Mg2Pb3S3Se2 [#166] | HISS | cell volume per atom: 23.9 Å³ per atom
HgTe [#136], +1.5% (001) biaxial strain | r2SCAN+rVV10 | calculated bandgap energy: 0.00 eV; vs measured: unstrained HgTe (F-43m): band gap = 0 eV (a semimetal, at an unstated temperature)